Computed values

With PET-OMAD-S (machine-learned potential), we obtain for antiperovskite PbSr3O ((110) biaxial strain, ε = -2%) a mean atomic volume of 25.9 Å³ per atom. Measurements on unstrained PbSr3O (Pm-3m) find a volume of 27.32 Å³/atom (diffraction).
With HSE06+D3(BJ), we obtain for Sc2N in R-3m a mean atomic volume of 15.2 Å³ per atom.
Calculations on Ca3SbBrCl2 in P4/mmm, tetragonal with GGA-PBEsol yield a mean atomic volume of 29.9 Å³ per atom.
With r2SCAN+rVV10, we obtain for Sn2O3 in R-3 (+1.2% biaxial strain in the (0001) plane) a mean atomic volume of 17.0 Å³ per atom.
With PET-OMAD-S (machine-learned potential), we obtain for Sr3Cu2Mg2P4 in P-3m1 a mean atomic volume of 21.2 Å³ per atom.
Calculations on Ga2BP3 in Cmc2_1, orthorhombic with GGA-PBEsol yield a mean atomic volume of 16.8 Å³ per atom.
Calculations on CsRbPdS2 in Imm2 with HSE yield a mean atomic volume of 28.1 Å³ per atom.
With HISS, we obtain for GaY2Si2 in P4/mbm, tetragonal a mean atomic volume of 20.3 Å³ per atom.
With MACE-MPA-0 (machine-learned potential), we obtain for Ta2SrBaO6 in P4/mmm, tetragonal a mean atomic volume of 13.7 Å³ per atom.
With vdW-DF2, we obtain for Ge3S2Se4 in P-3m1, trigonal a mean atomic volume of 25.5 Å³ per atom.
Calculations on TiSiC2 in P6_3mc, hexagonal (P = 5 GPa) with GGA-PBEsol yield a mean atomic volume of 11.3 Å³ per atom.
Calculations on AgNaF2 in R-3m, rhombohedral with LDA yield a mean atomic volume of 13.8 Å³ per atom.
With GGA-PBEsol, we obtain for CdZn3S4 in P-43m, cubic a mean atomic volume of 20.5 Å³ per atom.
Calculations on PtLaGeN in P4/nmm, tetragonal with TM yield a mean atomic volume of 17.3 Å³ per atom.
With r²SCAN, we obtain for Cu3ScY2 in P4/mmm, tetragonal a mean atomic volume of 19.4 Å³ per atom.
With HSEsol, we obtain for Ga2BaH2 in P-3m1, trigonal a mean atomic volume of 16.8 Å³ per atom. When it is measured, the volume is 17.40 Å³/atom (diffraction).
Calculations on bismuth oxysulfide (Bi2O2S) in P-3m1, trigonal with r²SCAN yield a mean atomic volume of 18.5 Å³ per atom.
Calculations on GePSe in P-1, triclinic with r2SCAN+D3(BJ) yield a mean atomic volume of 23.6 Å³ per atom.
Calculations on B2 iron monosilicide with LDA yield a mean atomic volume of 10.0 Å³ per atom.
With HSE12, we obtain for Ti2ZnGe in I4/mmm a mean atomic volume of 15.1 Å³ per atom.
With GGA-PBEsol, we obtain for Zn2Rb2OSe2 in C2/m, monoclinic ([100] axis strained uniaxially by +1%) a mean atomic volume of 23.6 Å³ per atom.
Calculations on Na2BaSrSb2 in P-4m2 with SCAN+rVV10 yield a mean atomic volume of 38.5 Å³ per atom.
Calculations on Ag2HgI4 in I-42m, tetragonal with r²SCAN yield a mean atomic volume of 38.5 Å³ per atom. In experiments on Ag2HgI4 (I-4), the volume is 36.01 Å³/atom (diffraction).
With HISS, we obtain for Ti2Cd in I4/mmm a mean atomic volume of 18.1 Å³ per atom. When it is measured, the volume is 18.36 Å³/atom (diffraction).